Simulation summary

InF3 (R-3c), with the lattice vectors of IrF3; GW (G0W0@PBEsol); calculated band gap Eg 7.68 eV
ZrPt2Se6 (C2/m), (001) in-plane biaxial strain of -2.4%; TM; calculated band gap Eg 0.57 eV
C18H4I4N4S4 (P-1); M06-HF; calculated band gap Eg 7.19 eV
Hf3NbO8 (P-4m2), (001) in-plane biaxial strain of -2.25%; r²SCAN; calculated band gap Eg 0.00 eV
WPbO4 (P2_13), with the lattice vectors of WSnO4; GGA-PBEsol; calculated band gap Eg 4.37 eV; vs experiment: unstrained WPbO4 (I41/a): optical gap 4.3 eV (exciton peak from polarized reflectivity)
CrRh (Pmma), +1.8% [010]/[001] shear strain; LAK; calculated band gap Eg 0.00 eV
Cd4HgSe2Te3 (R3m), at 4 GPa; GGA-PBEsol; calculated band gap Eg 0.00 eV
TiNi6Al (Pmm2); r²SCAN; calculated band gap Eg 0.00 eV
BaSrAg2P2 (P-3m1); DFT-LDA; calculated band gap Eg 0.00 eV
KNaBa2Br6 (R3); HSE; calculated band gap Eg 5.71 eV
SiO2 (Ama2); r2SCAN0; calculated band gap Eg 8.56 eV; vs experiment: SiO2 (amorphous): band gap 8.8 eV (photoconductivity threshold taken as the gap)
Ba2CaSe3 (P-3m1), with the lattice vectors of Ba2CaS3; DFT-LDA; calculated band gap Eg 1.46 eV
C12H4Br4O2 (P2_1/c); HSE06+D3(BJ); calculated band gap Eg 1.60 eV
ordered HfSe1.75Te0.25 (P3m1), with the lattice vectors of Pt4Se7Te; HSE06+D3(BJ); calculated band gap Eg 0.00 eV
GaAl2P2As (P3m1); HSE; calculated band gap Eg 2.00 eV
CsTlIn2ICl3 (Pm); HSE; calculated band gap Eg 2.94 eV